Computed values

crystal & symmetry & system & method & remark & result & experiment \\
\hline
CaNb2O6 (calcium metaniobate) & P42/mnm & ε_biax = -1.2% in the (001) plane & r2SCAN & - & hole mass (harmonic mean over directions) 2.270 m_e; energy relative to the unstrained cell 4.060 meV/atom; mean in-plane stress, positive in tension -3.978 GPa & - \\
6H-zinc monosulfide & - & -4.5% biaxial strain in (0001), no Poisson relaxation & PBEsol & - & calculated band gap 2.15 eV & unstrained ZnS (6H, P63mc): band gap 3.84 eV \\
rutile-type vanadium difluoride & - & ε_biax = +0.5% in the (001) plane & PBE & - & strain normal to the (001) plane -0.420 % & - \\
TiSe2 (titanium(IV) selenide) & - & two-dimensional crystal, in-plane strain: -0.5%, biaxial & r2SCAN & doubtful & work function 5.41 eV & - \\
MgZn3O4 & P3m1 & +2.4% biaxial strain in the (11-20) plane, other dimensions held & rigid-ion Morse (force field) & - & energy relative to the unstrained cell 11.91 meV/atom; mean in-plane stress, positive in tension 6.443 GPa & - \\
ordered Sn0.75Ge0.25O2 & P2/m & - & HSE06@PBE & - & calculated band gap 2.30 eV & - \\
polar orthorhombic zirconium(IV) oxide & - & - & PBE & - & volume 11.6 Å³ per atom & volume 11.28 Å³/atom (diffraction) \\
SrIn2S4 & Cccm & - & PW91 & - & electron effective mass 0.28 electron masses & - \\
TcN & Pm-3m & at 1.5 GPa & PBEsol & - & density of states within about 0.2 eV of the Fermi level 0.634 states/eV per atom & - \\
Sn2AuNi5 & Amm2 & under uniaxial strain of -1.5% in the [010] direction & PET-OMat-S (machine-learned potential) & - & volume 13.9 Å³ per atom & - \\
Si (elemental silicon) & - & - & WC & - & Poisson's ratio (Hill average) 0.230; Vickers hardness (empirical estimate) 8.986 GPa; longitudinal speed of sound in a polycrystal 8.619 km/s; transverse speed of sound in a polycrystal 5.106 km/s; elastic Debye temperature 615.9 K & Poisson's ratio 0.22 (polycrystal, polysilicon), microindentation hardness 1100 kgf/mm² (293 K, as cast), longitudinal speed of sound 9 km/s (anisotropic), transverse speed of sound 5.84 km/s (approximate, anisotropic), Debye temperature 647 K (calorimetric, low-temperature limit, T to 0 K) \\
CrNaSe2 & R-3m & ε_biax = +3% in the (0001) plane & PW91 & - & volume 22.1 Å³ per atom & unstrained CrNaSe2 (R-3m): volume 20.34 Å³/atom (4 K, diffraction) \\
Ni2PtCoFe4 & P4mm & - & PBE & - & lattice constant a 3.015 Å; lattice constant c 10.74 Å; density 10.12 g/cm³; mean distance to the nearest neighbour 2.490 Å & - \\
SnGeSe2 & P4mm & - & rVV10 & - & calculated band gap 0.20 eV & - \\
WTaZrC3 & P-3m1 & under uniaxial strain of -1.6% in the [1-100] direction & PET-MAD-S 1.6 (machine-learned potential) & - & energy relative to the unstrained cell 3.162 meV/atom; uniaxial stress, positive in tension -5.517 GPa & - \\
Ti3CN2 & P-3m1 & ε_biax = -0.8% in the (0001) plane & PBE & - & calculated band gap 0.00 eV & - \\
AlIn & P4/mmm & +1.5% uniaxial strain along [001] & PET-OMat-S (machine-learned potential) & doubtful: it relaxed to a cell whose proportions differ from the given one's by over 8% & lowest optical phonon at the zone centre (negative if imaginary) 74.68 cm⁻¹ & - \\
NiCo2Si6 & I4/mmm & - & BLYP & - & density of states within about 0.2 eV of the Fermi level 0.263 states/eV per atom & - \\
Mn3Ru3Ge2 & Amm2 & - & PET-OMat-S (machine-learned potential) & without LO-TO splitting & highest zone-center phonon 272 cm⁻¹ & - \\
NiHg3KF9 & P-6c2 & - & r2SCAN & - & magnetic moment 0.14 μB per atom & - \\
CuAlSe2 & Amm2 & +2% biaxial strain in the (001) plane & rev-vdW-DF2 & - & calculated band gap 0.00 eV & unstrained CuAlSe2 (chalcopyrite, I-42d): band gap 2.67 eV (298 K) \\
AgSiF6 & P-1 & - & SevenNet-l3i5 (machine-learned potential) & - & volume 13.2 Å³ per atom & - \\
ordered W0.5Mo0.5Te2 & Cm & - & SCAN & - & calculated smallest direct gap 1.065 eV & - \\
Pb (elemental lead) & Im-3m & - & PBEsol & - & volume 29.8 Å³ per atom & Pb (Fm-3m): volume 30.33 Å³/atom (diffraction) \\